DFT results

At the AM05 level, β-tungsten (+0.75% (001) biaxial strain) shows a near-Fermi-level density of states (DOS, window half-width ≈ 0.2 eV) of 0.304 states/eV per atom, an energy difference ΔE with respect to the unstrained lattice of 3.886 meV/atom and an average in-plane stress (tensile positive) of 5.340 GPa.
At the LDA level, α-Sn (Fd-3m) (-1% biaxial strain in the (111) plane) shows a near-Fermi-level density of states (DOS, window half-width ≈ 0.2 eV) of 0.083 states/eV per atom.
At the PBEsol level, Pb₂SiGe₃ (Imm2, orthorhombic) (keeping the Sn₂SiGe₃ lattice) shows a near-Fermi-level density of states (DOS, window half-width ≈ 0.2 eV) of 0.186 states/eV per atom.
At the r2SCAN level, AuAgS₂ (C2/m, monoclinic) shows a near-Fermi-level density of states (DOS, window half-width ≈ 0.2 eV) of 0.096 states/eV per atom.
According to LDA, Ga₅CoLa (P4/mmm, tetragonal) has a near-Fermi-level density of states (DOS, window half-width ≈ 0.2 eV) of 0.338 states/eV per atom.
At the PBEsol level, Zn₃Y (Pm-3m, cubic) shows a near-Fermi-level density of states (DOS, window half-width ≈ 0.2 eV) of 0.794 states/eV per atom, an average electron speed at the Fermi level of 4.915 10⁵ m/s, an isotropically averaged Drude plasma energy of 6.184 eV and a ρ × λ (directional average) of 7.983 10⁻¹⁶ Ω m².
According to SCAN+rVV10, CoB (cobalt monoboride) (Cmcm, orthorhombic) ([010]–[100] shear strain: +3.38%) has a near-Fermi-level density of states (DOS, window half-width ≈ 0.2 eV) of 0.312 states/eV per atom, an average electron speed at the Fermi level of 3.352 10⁵ m/s, an energy difference ΔE with respect to the unstrained lattice of 4.330 meV/atom and a shear stress σs of 5.736 GPa.
At the HSE06 level, ZrNbSb (I4/mmm) shows a near-Fermi-level density of states (DOS, window half-width ≈ 0.2 eV) of 0.457 states/eV per atom.
At the PBEsol level, MgGaZn₂Li (I-4m2, tetragonal) shows a near-Fermi-level density of states (DOS, window half-width ≈ 0.2 eV) of 0.455 states/eV per atom.
According to LDA, AlSb (aluminum antimonide) (P6₃/mmc, hexagonal) (-1% (0001) biaxial strain) has a near-Fermi-level density of states (DOS, window half-width ≈ 0.2 eV) of 0.386 states/eV per atom, an average electron speed at the Fermi level of 7.682 10⁵ m/s and an average in-plane stress (tensile positive) of -0.760 GPa.
At the r2SCAN level, CuGaO2 (I-42d) shows a near-Fermi-level density of states (DOS, window half-width ≈ 0.2 eV) of 0.512 states/eV per atom.
At the TM level, AlIrMo₃Ti₃ (R3, rhombohedral) shows a near-Fermi-level density of states (DOS, window half-width ≈ 0.2 eV) of 0.741 states/eV per atom.
According to LDA, Ga₂SeTe₂ (R-3m, rhombohedral) (keeping the Sb₂SeTe₂ lattice) has a near-Fermi-level density of states (DOS, window half-width ≈ 0.2 eV) of 0.616 states/eV per atom.
At the PBEsol level, Al₃Cu₂NiTiY₂ (Amm2, orthorhombic) shows a near-Fermi-level density of states (DOS, window half-width ≈ 0.2 eV) of 0.890 states/eV per atom, a polycrystalline shear modulus in the Voigt-Reuss-Hill approximation of 29.73 GPa, a VRH-averaged elastic modulus E of 81.30 GPa, a Hill-averaged Poisson ratio of 0.367, a polycrystalline P-wave velocity of 5.145 km s⁻¹ and a vt (polycrystal) of 2.356 km s⁻¹.
According to HSE06, RhTi (P2/m, monoclinic) has a near-Fermi-level density of states (DOS, window half-width ≈ 0.2 eV) of 0.569 states/eV per atom.
According to LDA, γ-TiAl (P4/mmm) has a near-Fermi-level density of states (DOS, window half-width ≈ 0.2 eV) of 0.904 states/eV per atom and an average electron speed at the Fermi level of 3.711 10⁵ m/s.
According to r2SCAN+SOC, PtPd2 (Cmcm) (-4.5% uniaxial strain along [001]) has a near-Fermi-level density of states (DOS, window half-width ≈ 0.2 eV) of 1.579 states/eV per atom, an energy difference ΔE with respect to the unstrained lattice of 6.935 meV/atom and an axial stress under uniaxial loading (tensile positive) of -3.001 GPa.
According to r2SCAN+rVV10, NiSi₂ (nickel disilicide) (Fm-3m, cubic) ((111) biaxial strain, ε∥ = +3.6%, ε⊥ = 0) has a near-Fermi-level density of states (DOS, window half-width ≈ 0.2 eV) of 0.293 states/eV per atom, an average electron speed at the Fermi level of 6.760 10⁵ m/s, an isotropically averaged Drude plasma energy of 5.567 eV, a ħω_p,ab of 5.689 eV, a free-carrier plasma energy in the c direction of 5.315 eV and a ρ × λ (directional average) of 13.11 10⁻¹⁶ Ω m². Experiment gives unstrained NiSi2 (Fm-3m) a plasma energy of 4.6 eV (Drude fit to optical constants). Experiment gives unstrained NiSi2 (Fm-3m) a plasma energy of 4.6 eV.
At the PBEsol level, AlZnTi (Immm, orthorhombic) shows a near-Fermi-level density of states (DOS, window half-width ≈ 0.2 eV) of 0.394 states/eV per atom, a polycrystalline shear modulus in the Voigt-Reuss-Hill approximation of 89.11 GPa, a VRH-averaged elastic modulus E of 213.9 GPa, an isotropically averaged Drude plasma energy of 2.444 eV, a ρ × λ (directional average) of 28.22 10⁻¹⁶ Ω m² and a Hill-averaged Poisson ratio of 0.200.
According to r2SCAN, Co₂YB₂ (Fddd, orthorhombic) has a near-Fermi-level density of states (DOS, window half-width ≈ 0.2 eV) of 0.419 states/eV per atom.
According to WC, Ta2PtPd (Cmmm) (+0.5% biaxial strain in the (001) plane) has a near-Fermi-level density of states (DOS, window half-width ≈ 0.2 eV) of 0.650 states/eV per atom and an average electron speed at the Fermi level of 5.389 10⁵ m/s.
According to HSE06, AuLuSi (P6₃mc, hexagonal) has a near-Fermi-level density of states (DOS, window half-width ≈ 0.2 eV) of 0.178 states/eV per atom, a polycrystalline shear modulus in the Voigt-Reuss-Hill approximation of 60.55 GPa, a VRH-averaged elastic modulus E of 153.7 GPa, an elastic stiffness c11 of 217.5 GPa, an elastic stiffness c12 of 99.17 GPa and an elastic stiffness c13 of 73.35 GPa.
At the rSCAN level, Cu₂Mo (P6/mmm, hexagonal) shows a near-Fermi-level density of states (DOS, window half-width ≈ 0.2 eV) of 0.866 states/eV per atom and an average electron speed at the Fermi level of 3.016 10⁵ m/s.
At the rMS-RPBEl level, AlAg₂Y (P6₃/mmc, hexagonal) (keeping the YPd₂Al lattice) shows a near-Fermi-level density of states (DOS, window half-width ≈ 0.2 eV) of 0.547 states/eV per atom.
According to HSE06, Mo₂SiC (Imm2, orthorhombic) has a near-Fermi-level density of states (DOS, window half-width ≈ 0.2 eV) of 0.426 states/eV per atom and an average electron speed at the Fermi level of 4.858 10⁵ m/s.
According to r2SCAN, ZnCuPtSc (I-4m2, tetragonal) (keeping the ScPtPdZn lattice) has a near-Fermi-level density of states (DOS, window half-width ≈ 0.2 eV) of 0.568 states/eV per atom and an average electron speed at the Fermi level of 4.755 10⁵ m/s.
At the HSE06 level, Cu3Au-type Pt₃Mn (+2% (111) biaxial strain) shows a near-Fermi-level density of states (DOS, window half-width ≈ 0.2 eV) of 0.464 states/eV per atom, a spin polarisation in the vicinity of the Fermi level of 13.84 % and a max. atomic spin moment ms of 4.287 μ_B. Experiment gives unstrained Pt3Mn (Cu3Au type, Pm-3m) an ordered moment of 3.6 μB (for Mn, 77 K, neutron diffraction and magnetization).
At the HSE06 level, CuAl (Cm, monoclinic) shows a near-Fermi-level density of states (DOS, window half-width ≈ 0.2 eV) of 0.171 states/eV per atom.
According to PBEsol, CoMn₂Ge (F-43m, cubic) ([110]–[001] shear strain: +4.5%) (remark: doubtful) has a near-Fermi-level density of states (DOS, window half-width ≈ 0.2 eV) of 0.825 states/eV per atom, an average electron speed at the Fermi level of 1.256 10⁵ m/s, a spin polarisation in the vicinity of the Fermi level of 96.88 %, a max. atomic spin moment ms of 2.616 μ_B, an energy difference ΔE with respect to the unstrained lattice of 10.34 meV/atom and a shear stress σs of 6.580 GPa.
According to HSE06, IrHf₂Si₂ (Immm, orthorhombic) has a near-Fermi-level density of states (DOS, window half-width ≈ 0.2 eV) of 0.378 states/eV per atom, a polycrystalline shear modulus in the Voigt-Reuss-Hill approximation of 116.1 GPa, a VRH-averaged elastic modulus E of 291.3 GPa, a Hill-averaged Poisson ratio of 0.254, a polycrystalline P-wave velocity of 5.336 km s⁻¹ and a vt (polycrystal) of 3.063 km s⁻¹.
According to WC, AgAl5 (P2/m) has a near-Fermi-level density of states (DOS, window half-width ≈ 0.2 eV) of 0.359 states/eV per atom.
At the PBEsol+SOC level, Cu₂AgMg (P4/mmm, tetragonal) (keeping the MgRhCu₂ lattice) shows a near-Fermi-level density of states (DOS, window half-width ≈ 0.2 eV) of 0.295 states/eV per atom and an average electron speed at the Fermi level of 9.910 10⁵ m/s.